First-principles data

Calculations on ZrNiGeSi (space group Pmn21) with r2SCAN+SOC yield an atomic volume of 15.0 Å3/atom.

With DFT-PBEsol, we obtain for ordered CoAlSi0.75Ge0.25 (space group I4mm) an atomic volume of 13.2 Å3/atom.

With SevenNet-l3i5 (machine-learned potential), we obtain for CsRbSrS2O8 (space group R3m) an atomic volume of 16.8 Å3/atom.

Calculations on Al4SbN3 (space group Cm) with DFT-PBEsol yield an atomic volume of 14.8 Å3/atom.

With OFR2, we obtain for ZrSn2 (space group Fddd) an atomic volume of 22.3 Å3/atom.

With revTPSS, we obtain for Sr3S2Se (space group P-3m1) an atomic volume of 28.7 Å3/atom.

Calculations on Mg2VAs3 (space group Cmc21) with DFT-HSE06 yield an atomic volume of 24.9 Å3/atom.

Calculations on HfZrMoCu (space group P4mm) with SevenNet-0 (machine-learned potential) (remark: doubtful: it relaxed to a cell whose proportions differ from the given one's by over 8%) yield an atomic volume of 18.2 Å3/atom.

With DFT-PBEsol, we obtain for ordered Ta0.5Nb2.5Mo2Rh (space group I4/mmm) an atomic volume of 16.1 Å3/atom.

With SG4, we obtain for Ti2ZrVGe2 (space group P-4m2) (-0.5% biaxial strain in the (001) plane) an atomic volume of 16.3 Å3/atom.

With DFT-r2SCAN, we obtain for ZnInGaSnN4 (space group Pm) an atomic volume of 13.5 Å3/atom.

With DFT-PBEsol, we obtain for PNO (space group Cc) (+3% biaxial strain in the (001) plane) an atomic volume of 13.3 Å3/atom.

Calculations on ordered Mg0.25Cd0.75S0.75Se0.25 (space group P3m1) (under biaxial strain of -1.2% in the (0001) plane) with PET-MAD-S 1.6 (machine-learned potential) yield an atomic volume of 25.2 Å3/atom.

With r2SCAN+rVV10, we obtain for TiZrVSe6 (space group R3) an atomic volume of 22.7 Å3/atom.

With vdW-DF3-opt1, we obtain for ZnSnP2 (space group P-4m2) (under biaxial strain of -2% in the (001) plane) an atomic volume of 21.9 Å3/atom.

Calculations on KRbLaYTeS3 (space group Pm) with DFT-PBEsol yield an atomic volume of 29.9 Å3/atom.

Calculations on ordered SrScIn0.75Ga0.25 (space group I4mm) with DFT-r2SCAN yield an atomic volume of 31.5 Å3/atom.

With PBEsol0, we obtain for Sr4SnSe5 (space group R-3m) an atomic volume of 29.3 Å3/atom.

With DFT-HSE06, we obtain for Mg2Hg3Se3Te2 (space group R3m) an atomic volume of 30.7 Å3/atom.

Calculations on Sc2ZnIn (space group Fm-3m) with DFT-PBEsol yield an atomic volume of 19.8 Å3/atom.

Calculations on zinc-blende ZnS (space group F-43m) (under biaxial strain of +1% in the (111) plane) with Stillinger-Weber (force field) yield an atomic volume of 19.9 Å3/atom. As measured, unstrained ZnS (F-43m) has a volume of 19.84 Å³/atom (diffraction).

Calculations on Ag2MgSiO4 (space group C2/m) with DFT-PBEsol yield an atomic volume of 11.1 Å3/atom.

With TM, we obtain for PbTe (space group P63/mmc) (-2.4% biaxial strain in the (11-20) plane) an atomic volume of 33.8 Å3/atom. Measurements on unstrained PbTe (Fm-3m) find a volume of 33.73 Å³/atom (diffraction).

Calculations on SrCaAg2Au2Si4 (space group C222) with DFT-r2SCAN yield an atomic volume of 19.4 Å3/atom.

With r2SCAN+D3(BJ), we obtain for Se (space group P3221) an atomic volume of 28.5 Å3/atom. When Se (P21/c) is measured, the volume is 30.28 Å³/atom (diffraction).

With DFT-r2SCAN, we obtain for In3Al4SbAs6 (space group Cm) an atomic volume of 25.9 Å3/atom.

With N12, we obtain for Pd2CuSn4 (space group R-3m) (under biaxial strain of +1.6% in the (10-10) plane) an atomic volume of 20.8 Å3/atom.

Calculations on Cd3Mg2S3Se2 (space group R3m) with DFT-PBEsol yield an atomic volume of 25.3 Å3/atom.

Calculations on NiSnF6 (space group R-3) with MS-PBEl yield an atomic volume of 14.2 Å3/atom. In the lab, it shows a volume of 13.18 Å³/atom (diffraction).

Calculations on InSe2 (space group C2/m) with rVV10 yield an atomic volume of 27.2 Å3/atom.

Calculations on SnZr3SSe7 (space group P3m1) with r2SCAN+D3(BJ) yield an atomic volume of 25.4 Å3/atom.

Calculations on TiMo2TaSi4 (space group Pmm2) (uniaxially strained by +1.5% along [010]) with DFT-HSE06 yield an atomic volume of 14.8 Å3/atom.